Simulation summary

crystal, space group, system, observed, theory, remark, result
MgZnGe2O6, R3, -, -, AM05, -, hole mass (harmonic mean over directions) 2.563 m_e
orthorhombic ordered ZnS₀.₄Se₀.₂Te₀.₄, Imm2, -, -, PBE, doubtful, hole mass (harmonic mean over directions) 0.250 m_e
Ta3NbN4, C2, -, -, RPBE, -, hole mass (harmonic mean over directions) 0.178 m_e; energy of mixing from NbN and TaN in the I41md structure -2.988 meV/atom
rhombohedral ordered AlP₀.₅As₀.₅, R3m, -, -, PBEsol+D3(BJ), -, hole mass (harmonic mean over directions) 0.275 m_e
orthorhombic Al₂GaAs₃, Cmc2₁, -, -, LDA, -, hole mass (harmonic mean over directions) 0.228 m_e; highest zone-centre vibration of the computed cell 361.3 cm⁻¹; energy of mixing from GaAs and AlAs in the P63mc structure 2.900 meV/atom
monoclinic Mg₂ZnCl₆, C2/m, -, -, PBE+D3, doubtful, hole mass (harmonic mean over directions) 2.286 m_e
In3Al3Sb2PAs3, P31m, -, -, PBE, -, hole mass (harmonic mean over directions) 0.104 m_e; shear modulus (Hill average) 28.55 GPa; Young's modulus (Hill average) 72.70 GPa; highest zone-centre vibration of the computed cell 379.3 cm⁻¹; energy of mixing from InAlPAs and InAlSbAs in the P3m1 structure -8.595 meV/atom; Poisson's ratio (Hill average) 0.273
PbSe, -, sheet, -, WC, -, hole mass (harmonic mean over directions) 0.133 m_e
monoclinic Cu₃AlIn₂O₆, C2/m, -, -, PBE, doubtful, hole mass (harmonic mean over directions) 4.891 m_e
orthorhombic ordered W₀.₅Mo₀.₅Se₂, Pmma, "ultrathin sheet, 2L", -, optB88-vdW, -, hole mass (harmonic mean over directions) 1.314 m_e
rhombohedral ordered In₀.₅Ga₀.₅S₀.₅Se₀.₅, R3m, "ultrathin sheet, thickness 1 layer", -, r²SCAN+D3(BJ), doubtful, hole mass (harmonic mean over directions) 3.643 m_e
SbAsO₄, -, ultrathin sheet, -, r²SCAN, doubtful, hole mass (harmonic mean over directions) 0.870 m_e
triclinic Ta₅NbO₁₅, P1, -, -, PBE, -, hole mass (harmonic mean over directions) 2.153 m_e
δ-GaSe, P63mc, -, "GaSe (P63mc): hole mass 1.33 m_e (film, 2 layers, in the basal plane, room-temperature ARPES)", LDA, -, hole mass (harmonic mean over directions) 0.199 m_e
orthorhombic Sc₃BiO₄S₂, Amm2, -, -, PBEsol, -, hole mass (harmonic mean over directions) 1.265 m_e
rhombohedral Sb₂SSeTe, R3m, -, -, r²SCAN+D3(BJ), doubtful, hole mass (harmonic mean over directions) 0.296 m_e
trigonal WSTe, P-3m1, "ultrathin sheet, thickness 1 layer", -, PBE+D3(BJ), -, hole mass (harmonic mean over directions) 8.297 m_e
InS, P63/mmc, "sheet, 1 layer", -, rev-vdW-DF2, -, hole mass (harmonic mean over directions) 3.778 m_e
rhombohedral ordered LiCl₀.₆Br₀.₄, R-3m, -, -, LDA, -, hole mass (harmonic mean over directions) 0.816 m_e; shear modulus (Hill average) 24.85 GPa; Young's modulus (Hill average) 61.11 GPa; elastic constant C11 71.33 GPa; elastic constant C12 21.63 GPa
monoclinic CsRbLi₄I₆, C2/m, -, -, PBEsol, -, hole mass (harmonic mean over directions) 0.741 m_e
3R-MoS₂, R3m, "ultrathin sheet, 3L", -, LDA, -, hole mass (harmonic mean over directions) 0.849 m_e
SrCaHf2O4F4, Pm, -, -, LDA, doubtful, hole mass (harmonic mean over directions) 5.788 m_e
triclinic ordered K₁.₅Na₀.₅BaSnO₄, P1, -, -, PBE+D3(BJ), doubtful, hole mass (harmonic mean over directions) 1.764 m_e
WSSe, Cm, "sheet, 1 layer", -, r²SCAN+rVV10, -, hole mass (harmonic mean over directions) 0.408 m_e